Calculated properties

| compound | symmetry | system | measured | theory | result |
|---|---|---|---|---|---|
| zinc-blende GaN | F-43m | - | band gap 3.3 eV (zincblende, 0 K, direct) | GW (G0W0@PBE) | calculated band-gap energy 2.41 eV |
| Hf₂Ti₂CN | Pm, No. 6 | - | - | PBE | cell length a 5.192 Å; b-axis length 3.208 Å; lattice parameter c 5.197 Å; D_calc 9.182 g/cm3; mean nearest-neighbor separation 2.162 Å; β (conventional cell) 90.02 ° |
| ordered PbSe₀.₆Te₀.₄ | C2/m, No. 12 | - | - | r2SCAN | minimum first-shell distance around Te 3.238 Å; first-shell Te bond distance (max.) 3.243 Å |
| MnTe | Cmc21 | +1.5% uniaxial strain along [010] | unstrained MnTe (P63/mmc): volume 25.70 Å³/atom (300 K, diffraction) | PBEsol | cell volume per atom 29.2 Å³ per atom |